Computed values

We ran DFT-LDA on GeBi2S2Te2 in R3m (remark: without LO-TO splitting) and found that its top zone-centre optical mode is 241 1/cm. We ran DFT (r2SCAN) on GaAl3As4 in Amm2 and found that its a is 4.014 Å, its unit-cell parameter b is 8.027 Å, its lattice parameter c is 11.34 Å, its mass per unit volume is 4.092 g/cm^3, its average distance from each atom to its closest neighbor is 2.456 Å and its mean nearest-neighbour (NN) distance of arsenic for a coordination number of 4 is 2.457 Å. We ran DFT (r2SCAN) on VHfZrNbO₈ in I4̄, no. 82 and found that its volume per atom is 10.8 Å^3/atom. When the zinc-blende gallium(III) phosphide (110) surface (3.8 Å film) is calculated with HSE06@PBE, the theoretical band gap is 2.56 eV. Experiment gives bulk GaP (F-43m) a band gap of 2.26 eV (300 K). We ran DFT (PBE) on Sc₂Ta₂GaAs in F222, no. 22 and found that its a is 5.282 Å, its unit-cell parameter b is 8.913 Å, its lattice parameter c is 9.314 Å, its mass per unit volume is 9.036 g/cm^3, its average distance from each atom to its closest neighbor is 2.730 Å and its shortest nearest-neighbor distance is 2.641 Å. We ran DFT (PBE) on a neutral Mg vacancy (site 3 of 4) in ordered MgS₀.₂₅Te₀.₇₅ in P3m1, no. 156 (32-atom cell) and found that its average outward breathing displacement of the defect's nearest neighbours is -0.136 Å and its maximum host-atom displacement is 0.177 Å. We ran DFT-LDA on a neutral I vacancy (next to 1 Cd and 1 Hg) in ordered Cd₀.₂₅Hg₀.₇₅I₂ in P4̄2m, no. 111 (24-atom cell) (remark: doubtful: a missing or small moment may come from starting with too little spin, or none) and found that its M_tot per cell is 0.000 μB and its maximum site-projected spin moment is 0.000 μB. When the (101) surface of φ-AgIn2 in I4/mcm (4.5 Å film) is calculated with DFT (PBE), the average distance from each atom to its closest neighbor is 2.913 Å, the film thickness measured between the outermost atomic centers is 3.259 Å and the shortest nearest-neighbor distance is 2.907 Å. We ran DFT (PBEsol) on W2Co3Mo3 in C2 and found that its enthalpy of formation is 0.19 eV per atom. When the PdPb₂ (101) surface in I4/mcm, no. 140 (4.5 Å film) is calculated with DFT (PBE), the work function is 4.02 eV. We ran DFT (PBEsol) on the Na₂CdCl₄ (010) surface in Pbam, no. 55 (17.7 Å film) and found that its surface energy γ is 0.24 J/m². When a neutral S self-interstitial in ordered In₀.₅Ga₀.₅S in P6̄m2, no. 187 (32-atom cell) is calculated with PBE+D3, the theoretical max. energy gap near EF is 0.811 eV and the theoretical HOMO-LUMO energy gap ΔEHL is 0.811 eV. When trititanium pentaoxide (Ti₃O₅) in Cmcm, no. 63 is calculated with DFT (PBE), the density of electronic states g(E) within roughly 0.4 eV on either side of the Fermi level is 0.619 states/eV per atom. When the (111) surface of NaTl-type LiCd in Fd-3m (11.6 Å film) is calculated with PET-MAD-S 1.6 (machine-learned potential), the surface energy γ is 0.69 J/m². We ran DFT (PBE) on MgCuCr₄Se₈ in F4̄3m, no. 216 and found that its maximum site-projected spin moment is 2.920 μB and its ΔH_mix relative to CuCr₂Se₄ (I41/amd) and MgCr₂Se₄ (I41/amd) is 14.76 meV/atom. When the (10-10) surface of NiAs-type NiBi in P63/mmc (3.6 Å film) is calculated with DFT (r2SCAN) (remark: doubtful: it includes the strain energy of another functional's geometry), the surface energy γ is 0.66 J/m².